Computed values

Compound & Space group & System & measured & Functional & Bulk modulus [GPa] \\
\hline
anti-Ruddlesden-Popper Sr$_{4}$Sb$_{2}$O & - & - & - & RPBE & 40 \\
PbGe$_{9}$ & Imm2 & - & - & PET-OMat-S (machine-learned potential) & 51 \\
HfSiC$_{2}$ & P6$_{3}$mc & - & - & PET-OMAD-S (machine-learned potential) & 168 \\
PtP2 & Pa-3 & on the lattice of PtAs2 & - & PBEsol & 85 \\
PtPdCo2 & Pmmm & - & - & EAM (force field) & 222 \\
CdSnO$_{3}$ (cadmium metastannate) & Cm & - & CdSnO3 (phase not stated): bulk modulus 185 GPa & MACE-MPA-0 (machine-learned potential) & 120 \\
Ge$_{3}$C & P3m1 & - & - & GFN1-xTB (tight binding) & 95 \\
MgAu2SiS4 & Pmn21 & - & - & PBE & 12 \\
HgO (mercuric oxide) & R3m & - & HgO (Pnma): bulk modulus 44 GPa (powder, high-pressure X-ray diffraction) & PBE & 80 \\
simple cubic tin & - & - & Sn (I41/amd): bulk modulus 53 GPa & PET-OMAD-S (machine-learned potential) & 50 \\
GaAlSb2 & R3m & - & - & vdW-DF-C09 & 53 \\
NbBiSr$_{2}$O$_{6}$ & Amm2 & - & - & SevenNet-0 (machine-learned potential) & 39 \\
AlIn$_{2}$AsSb$_{2}$ & P3m1 & - & - & PET-OMat-S (machine-learned potential) & 42 \\
AgCo & P2/m & - & - & EAM (force field) & 153 \\
VNbN$_{2}$ & Pmm2 & - & - & PET-OMat-S (machine-learned potential) & 325 \\
Ge$_{3}$Hf$_{3}$N$_{8}$ & P$\bar{6}$ & - & - & PET-OMAD-S (machine-learned potential) & 141 \\
SnSi$_{2}$Ge$_{3}$ & P3m1 & - & - & GFN1-xTB (tight binding) & 69 \\
orthorhombic HfNbTi₂O₈ & No. 65 & - & - & SevenNet-l3i5 (machine-learned potential) & 204 \\
CdMg$_{3}$ & Pm$\bar{3}$m & - & - & PBEsol & 43 \\
ZrMg$_{2}$SiO$_{6}$ & R3 & - & - & MACE-MPA-0 (machine-learned potential) & 141 \\
YAlO$_{3}$ & P3m1 & - & YAlO3 (Pnma): bulk modulus 192 GPa (isothermal equation of state from diffraction to 8.8 GPa) & PBE & 75 \\
LiScO$_{2}$ (lithium scandate) & P4$_{1}$2$_{1}$2 & - & - & PBEsol & 70 \\
CoFe$_{6}$ & C2/m & - & - & PET-OMat-S (machine-learned potential) & 143 \\
monoclinic In₄GaAlP₆ & No. 8 & - & - & PET-MAD-S 1.6 (machine-learned potential) & 69 \\